| compound | space group | case | lab value | theory | remark | result |
|---|---|---|---|---|---|---|
| Si$_{10}$H$_{16}$O$_{5}$ | P1, no. 1 | at 2 gigapascals | - | HSE06+D3 | - | theoretical min. direct gap 4.168 eV |
| AsS$_{3}$F | Pc, no. 7 | using the PS$_{3}$F cell parameters | - | HSE06+D3 | - | theoretical min. direct gap 2.642 eV; hole eff. mass (directional harmonic avg.) 0.805 m₀ |
| LiAgAlInS4 | I-4 | +2.25% shear strain between [001] and [100] | - | evGW0@r2SCAN | - | theoretical min. direct gap 3.494 eV |
| LaLu2TaO7 | Cmcm | +1.5% biaxial strain in the (001) plane | - | HSE06 | - | theoretical min. direct gap 5.283 eV; median ħω of optical transitions 10.39 eV |
| CaLaPTe | R3m | - | - | HSE06+SOC | - | theoretical min. direct gap 1.946 eV |
| In$_{5}$GaP$_{5}$As | P3m1, no. 156 | - | - | vdW-DF-cx | doubtful: the gap is so narrow that the bands may be crossed or inverted | theoretical min. direct gap 0.127 eV |
| ZrOsCoGa | F$\bar{4}$3m, no. 216 | - | - | HSE06 | doubtful | theoretical min. direct gap 0.595 eV |
| Se | Pnnm | - | Se (P3221): smallest direct gap = 1.95 eV (at an unstated temperature) | B3LYP | - | theoretical min. direct gap 2.610 eV |
| ordered CaHf$_{0.5}$Ti$_{0.5}$O$_{3}$ | I4/m, no. 87 | at 6 gigapascals | - | MN15-L | - | theoretical min. direct gap 4.038 eV |
| Al$_{7}$N$_{2}$P$_{2}$As$_{3}$ | Cm, no. 8 | - | - | LDA | - | theoretical min. direct gap 0.877 eV |
| ordered AlP$_{0.2}$Sb$_{0.8}$ | R3m, no. 160 | - | - | HSE06 | - | theoretical min. direct gap 0.940 eV; hole eff. mass (directional harmonic avg.) 0.226 m₀ |
| ordered CdS$_{0.25}$Se$_{0.75}$ | P3m1, no. 156 | - | - | HSE03 | - | theoretical min. direct gap 1.481 eV |